Simulation summary

Pb$_2$TeSe (space group No. 166)
functional: r2SCAN+rVV10
volume: 31.4 Å³/atom

TlLaO$_2$ (space group No. 166)
functional: r2SCAN+rVV10
volume: 19.3 Å³/atom

Y$_2$MnFe$_3$S$_6$ (space group No. 12)
functional: r²SCAN
volume: 18.0 Å³/atom

CrVO2 (space group P2/c)
functional: r2SCAN+U
volume: 11.9 Å³/atom

NbBr$_2$Cl$_2$ (space group No. 2)
functional: r2SCAN+D4
volume: 28.1 Å³/atom

KMnCl$_4$ (space group No. 2)
functional: r2SCAN+U+rVV10
volume: 25.6 Å³/atom

Cs2LiInF6 (space group Fm-3m)
functional: HSE
volume: 16.8 Å³/atom

AgCrS$_2$ (space group No. 12)
functional: GGA-PBE
volume: 19.5 Å³/atom
experimental value: AgCrS2 (R3m): volume = 18.11 Å³/atom (diffraction)